DFT results

MgBeO2 [P3m1], (11-20) surface, 4.5 Å film by SevenNet-l3i5 (machine-learned potential) → surface energy per unit area 0.77 J m-2
(111) Ag surface, 21.5 Å film by r²SCAN → vacuum work function 4.37 eV [experiment: work function = 4.6 eV (fcc, (111) face, 300 K, UPS secondary electron cutoff)]